Calculations on FeZnPBr (Pm, monoclinic) with GGA-PBE yield a density of states within about 0.2 eV of the Fermi energy of 0.611 states/eV per atom and a largest on-site spin moment of 2.672 Bohr magnetons.
With SCAN, we obtain for BaNbAsO6 (P312, trigonal) an electron band mass of 0.73 m_e.
Experimentally, CaTiO3 (Pnma) has a formation enthalpy of -1660.6 kJ/mol (298 K). Calculations on cubic CaTiO3 (Pm-3m, cubic) (Pm-3m starting model) with GGA-PBEsol (remark: doubtful: it includes the strain energy of another functional's geometry) yield an E_form of -3.20 eV per atom.
Experiment gives Ag2O (Pn-3m) a volume of 17.98 Å³/atom (diffraction). Calculations on hexagonal Ag2O (P-3m1) with r²SCAN yield a V/N of 14.2 Å³ per atom.
With r²SCAN, we obtain for Ga2AlAs3 (P3m1, trigonal) (lattice fixed to that of Ga2AlP3) a hole effective mass mh* harmonically averaged over directions of 0.205 m_e.
With GGA-PBEsol, we obtain for Ca3Cu2O4Cl2 (I4/mmm, tetragonal) (-0.5% (001) biaxial strain) (remark: doubtful) a density of states within about 0.4 eV of the Fermi energy of 0.145 states/eV per atom.
With PBE+D3(BJ), we obtain for ordered Ba0.5Sr0.5O10 (P422, tetragonal) (under uniaxial strain of -2% in the [110] direction) a unit-cell edge length a of 5.693 Å, a c of 9.168 Å, a crystallographic density Dx of 3.046 g/cm^3, a mean nearest-neighbour distance of 1.399 Å, a shortest center-to-vertex distance in the O coordination polyhedron of 1.233 Å and a longest O bond length in the first coordination shell of 1.277 Å.
With GGA-PBEsol, we obtain for ZnSiS3 (Cc) (+3% uniaxial strain along [001]) an E(ε) − E(0) of 4.813 meV atom⁻¹ and a uniaxial stress (+ tensile, − compressive) of 2.635 GPa.